Simulation summary

1. Bi11Sb [P3m1]: r²SCAN+D4 ΔH_f 0.00 eV atom⁻¹
2. tetragonal Zr4FeNi [I422]: r²SCAN volume per atom 18.7 Å³ per atom
3. FeAu3Cl6 [R-3]: r²SCAN+rVV10 ΔH_f -0.63 eV atom⁻¹
4. LBO (LiB3O5) [Pna2_1]: a fit to the RPA's screening (on r²SCAN's bands) inverse screening radius 1.46 Å⁻¹
5. trigonal LiLuTeSe [P-3m1]: r²SCAN+rVV10 magnetic moment per atom 0.00 μB per atom
6. trigonal LiV2F6 [P-31c]: r²SCAN+rVV10 maximum local magnetic moment 1.99 Bohr magnetons, μ_0M 0.61 T, Fermi-level spin polarization magnitude 100 %, ferromagnetic stabilization energy relative to the lowest competing magnetic order 7 meV per magnetic atom
7. cubic Na3AlF6 [Fm-3m]: r²SCAN volume per atom 12.2 Å³ per atom [observed: Na3AlF6 (P21/c): volume 11.72 Å³/atom (diffraction)]
8. perovskite CaSnO3: r²SCAN magnetic moment per atom 0.00 μB per atom
9. Co2VO4 [R3m]: r²SCAN ΔH_f -1.76 eV atom⁻¹
10. trigonal LiNiRuF6 [P312]: r²SCAN+rVV10 maximum local magnetic moment 1.69 Bohr magnetons, μ_0M 0.37 T, ferromagnetic stabilization energy relative to the lowest competing magnetic order 1 meV per magnetic atom
11. hexagonal BaF2 [P6_3/mmc]: HSE calculated smallest direct gap 8.21 eV, ρ_calc 5.64 g/cm3, energy relative to competing phases 134 meV atom⁻¹ [observed: BaF2 (Fm-3m): smallest direct gap 11.0 eV (far-UV reflectance), density 4.83 g/cm³ (293 K)]
12. PdPbSn [F-43m]: r²SCAN ΔH_f -0.24 eV atom⁻¹
13. monoclinic La3NdFe4O12 [Pm]: r²SCAN+U volume per atom 12.2 Å³ per atom
14. hexagonal CeOF2 [P6_3/mmc]: r²SCAN+rVV10 calculated E_gap 2.06 eV
15. hexagonal SrEuNBr [P6_3mc]: r²SCAN ΔH_f -1.54 eV atom⁻¹
16. tetragonal Cs2HgO2 [I4/mmm]: HSE calculated E_gap 3.51 eV
17. K2MnI6 [P21/c]: r²SCAN+rVV10 calculated smallest direct gap 0.30 eV
18. monoclinic BaCu2GeSe4 [P2/c]: r²SCAN magnetic moment per atom 0.00 μB per atom
19. monoclinic Pb2PdBr6 [P2_1/c]: r²SCAN+rVV10 volume per atom 32.4 Å³ per atom
20. In2ZrF6 [C2/c]: GGA-PBE ρ_calc 3.38 g/cm3, energy relative to competing phases -24 meV atom⁻¹, cohesive energy (E_coh) 4.83 eV atom⁻¹
21. Cr2SiB2 [Pmmn]: r²SCAN volume per atom 9.0 Å³ per atom
22. tetragonal La2Mn2O2S3 [I-4m2], transition: Néel: r²SCAN fit to orders Néel temperature in the mean-field approximation from a fit to the energies of magnetic configurations 448 K, Curie-Weiss temperature from energy mapping -896 K, magnon band width W_mag (fit to spin configurations) 68 meV
23. BaAg2ZrSe4 [I222]: r²SCAN volume per atom 28.5 Å³ per atom
24. hexagonal Ge2W5As2Te10 [P-6m2]: a learned potential, which relaxed it where DFT didn't V (MLIP-relaxed) 24.80 Å³ per atom, formation energy of the structure optimised solely with a machine-learnt potential -0.091 eV atom⁻¹, energy above the hull after geometry optimization with a machine-learning force field alone 36 meV atom⁻¹
25. PaMg2 [I4/mmm]: r²SCAN (remark: the magnetic order is undecided) magnetic moment per atom 0.37 μB per atom
26. wolframite-type MnMoO4: r²SCAN+U incompressibility 130 GPa
27. hexagonal EuB2O3F2 [P6_3cm]: r²SCAN+rVV10 (remark: the magnetic order is undecided) magnetic moment per atom 0.88 μB per atom
28. EuBi2O4Cl [P4/mmm]: r²SCAN magnetic moment per atom 0.00 μB per atom
29. orthorhombic VO [Pmmn], compare: mixture: LDA DFT-LDA atomic volume 8.57 Å³ per atom, LDA-calculated formation enthalpy ΔH_f at 0 K -1.952 eV atom⁻¹, largest magnetic moment on any atom from DFT-LDA 1.21 Bohr magnetons [observed: VO (Fm-3m): volume 8.74 Å³/atom (diffraction); VO (face-centred cubic, Fm-3m): formation enthalpy -431.8 kJ/mol (298 K)]
30. cubic K2NiRuH6 [Fm-3m]: r²SCAN+rVV10 incompressibility 72 GPa
31. AlSb [I-43d]: HSE calculated smallest direct gap 1.45 eV [observed: AlSb (F-43m): smallest direct gap 2.22 eV (300 K, optical)]
32. Cs4BaU3O12 [Im-3]: r²SCAN Debye velocity v_D 2.82 km/s, longitudinal sound velocity along the fastest direction 4.57 km/s, lowest elastic wave velocity along any direction 2.35 km/s, acoustic impedance Z (polycrystal) 30.2 MRayl, Cahill–Watson–Pohl κ_L,min at room temperature 0.70 W/m-K